DFT-PBE run on GaAs (gallium(III) arsenide), atomically thin sheet (remark: doubtful) finished: electronic density of states near the Fermi level (within about 0.2 eV) = 0.107 states/eV per atom
DFT-PBE run on ω-hafnium finished: mean atomic volume = 22.4 Å³ per atom; vs expt.: Hf (P63/mmc): volume = 22.38 Å³/atom (diffraction)
PET-MAD-S 1.6 (machine-learned potential) run on TiSiC2 (P3m1), under 3 GPa pressure finished: mean atomic volume = 11.4 Å³ per atom
PBE+U run on Sr3B2Cr3O12 (P-62m) finished: E_form = -2.64 eV per atom
r2SCAN+D3(BJ)-ATM run on ZrPt3SSe7 (P3m1) finished: electronic density of states near the Fermi level (within about 0.4 eV) = 0.159 states/eV per atom
SevenNet-l3i5 (machine-learned potential) run on Na2ZnVO4 (P-6m2) finished: Hill-averaged shear modulus GH = 13.51 GPa, Young's modulus E in the Hill approximation = 37.92 GPa, elastic stiffness constant C11 = 109.5 GPa, elastic stiffness constant C12 = 101.9 GPa, elastic stiffness constant C13 = 44.03 GPa, elastic stiffness constant C33 = 61.99 GPa
DFT-r2SCAN run on stannite CZTSe, under biaxial strain of +1% in the (100) plane finished: mean atomic volume = 23.3 Å³ per atom; vs expt.: unstrained Cu2ZnSnSe4 (I-42m): volume = 22.93 Å³/atom (diffraction)
DFT-PBEsol run on ordered Sn0.375Ge0.625 (Pm) finished: electronic density of states near the Fermi level (within about 0.2 eV) = 0.120 states/eV per atom
DFT-PBEsol run on Na5MnO5 (C2/c), AFM stacking of FM (001) layers finished: net magnetic moment μ = 0.00 Bohr magnetons per atom
DFT-r2SCAN run on MgCoNi2C (P4/mmm) finished: mean atomic volume = 10.7 Å³ per atom
revPBE run on Ti5CN4 (R-3m) finished: calculated E_gap = 0.00 eV
DFT (LDA) run on ZrCo3B2 (P6/mmm) (remark: doubtful: it includes the strain energy of another functional's geometry) finished: E_form = -0.69 eV per atom